Simulation summary

Calculations on CaAlBO4 (Pnma) with an estimate of Ce³⁺'s light (r²SCAN+U ΔSCF and a learned potential's force constants) yield an estimated Stokes shift of Ce³⁺ of 0.23 eV and an estimated width of each of Ce³⁺'s two emission bands at 300 K of 199 meV.
With an estimate of Ce³⁺'s light (PBEsol ΔSCF and a learned potential's force constants), we obtain for Cs2BaSrBr6 (P21/c) an estimated Stokes shift of Ce³⁺ of 0.17 eV and an estimated width of each of Ce³⁺'s two emission bands at 300 K of 158 meV.
With an estimate of Ce³⁺'s light (r²SCAN+U ΔSCF and a learned potential's force constants), we obtain for monticellite (CaMgSiO4) (Pnma) an estimated Stokes shift of Ce³⁺ of 0.30 eV and an estimated width of each of Ce³⁺'s two emission bands at 300 K of 237 meV.
With an estimate of Ce³⁺'s light (r²SCAN+U ΔSCF and a learned potential's force constants), we obtain for SrCaBN2Cl (P21/m) an estimated Stokes shift of Ce³⁺ of 0.48 eV and an estimated width of each of Ce³⁺'s two emission bands at 300 K of 292 meV.
Calculations on Li2Ba2SrCaSi2N6 (C2/c) with an estimate of Ce³⁺'s light (r²SCAN+U ΔSCF and a learned potential's force constants) yield an estimated Stokes shift of Ce³⁺ of 0.67 eV and an estimated width of each of Ce³⁺'s two emission bands at 300 K of 338 meV.
Calculations on Cs2KGdH6 (Fm-3m) with an estimate of Ce³⁺'s light (r²SCAN+U ΔSCF and a learned potential's force constants) yield an estimated Stokes shift of Ce³⁺ of 0.23 eV and an estimated width of each of Ce³⁺'s two emission bands at 300 K of 311 meV.
With an estimate of Ce³⁺'s light (r²SCAN+U ΔSCF and a learned potential's force constants), we obtain for Lu2Si2O7 (P43212) an estimated Stokes shift of Ce³⁺ of 0.49 eV and an estimated width of each of Ce³⁺'s two emission bands at 300 K of 285 meV.
Calculations on CaZn(CO3)2 (P-4n2) with an estimate of Ce³⁺'s light (PBEsol ΔSCF and a learned potential's force constants) yield an estimated Stokes shift of Ce³⁺ of 0.17 eV and an estimated width of each of Ce³⁺'s two emission bands at 300 K of 185 meV.